Calculated properties

When rhombohedral LiPrS₂ (lithium praseodymium sulfide) (R3̄m, no. 166) is calculated with r2SCAN, the atomic volume is 23 Å³ per atom.

We ran r2SCAN+U on Y2Mo2O7 (I41/a) and found that its atomic volume is 12 Å³ per atom. In the lab, Y2Mo2O7 (Fd-3m) shows a volume of 12.17 Å³/atom (diffraction).